Calculated properties

According to Stillinger-Weber (force field), Hg2Zn3S4Se (space group R3m) (remark: without LO-TO splitting) has a highest Γ-point phonon frequency of 453 cm⁻¹.
At the GGA-PBE level, orthorhombic SiO<sub>2</sub> (space group #74) (biaxial ε<sub>∥</sub> = -0.8%, (100) plane) (remark: without LO-TO splitting) shows a highest Γ-point phonon frequency of 1232 cm⁻¹. As measured, unstrained SiO2 (P42/mnm) has a highest zone-centre phonon of 966.2 cm⁻¹ (Raman).